DFT results

tetragonal GeO8SiTaY [I-4m2, tetragonal] / MACE-MPA-0 (machine-learned potential) / atomic volume: 11.9 Å3/atom
rhombohedral Ni3S2 / MACE-MPA-0 (machine-learned potential) / atomic volume: 13.4 Å3/atom [experiment: volume 13.60 Å³/atom (diffraction)]
rhombohedral AlInO3 [R3c, rhombohedral] / MACE-MPA-0 (machine-learned potential) / atomic volume: 10.6 Å3/atom
monoclinic CdO7P2Zn [C2, monoclinic] / MACE-MPA-0+D3(BJ) (machine-learned potential) / atomic volume: 11.7 Å3/atom
Ca2Pt3O8 [R-3m] / DFT-LDA / atomic volume: 12.8 Å3/atom [experiment: volume 13.13 Å³/atom (diffraction)]
orthorhombic AsAu4Bi2PSr4 [Imm2, orthorhombic] / DFT (PBEsol) / atomic volume: 26.4 Å3/atom
tetragonal Li4N2Sr [I41/amd, tetragonal] / DFT (PBEsol) / atomic volume: 13.6 Å3/atom
orthorhombic Ge2Si2TaTi [F222, orthorhombic] / DFT (PBEsol) / atomic volume: 14.9 Å3/atom
beta-ClCu / DFT-LDA / atomic volume: 17.9 Å3/atom [experiment: volume 21.25 Å³/atom (diffraction)]
AlPb [P4/mmm] / DFT (PBE) / atomic volume: 25.2 Å3/atom
monoclinic SSe5 [C2, monoclinic] / MACE-MPA-0+D3(BJ) (machine-learned potential) (remark: doubtful: it relaxed to a cell whose proportions differ from the given one's by over 8%) / atomic volume: 28.3 Å3/atom
orthorhombic CdSSe2TeZn3 [Cmm2, orthorhombic] / PBE+D3(BJ) / atomic volume: 24.8 Å3/atom
AlSb [F-43m] / optB88-vdW / atomic volume: 30.3 Å3/atom [experiment: volume 28.86 Å³/atom (diffraction)]
trigonal Pb2SSe [P3m1, trigonal] / DFT (PBEsol) / atomic volume: 33.1 Å3/atom
tetragonal AlBN2 [P-4m2, tetragonal] / MACE-MPA-0 (machine-learned potential) / atomic volume: 8.1 Å3/atom
monoclinic AgAuPt2 [C2/m, monoclinic] / DFT (PBEsol) / atomic volume: 15.8 Å3/atom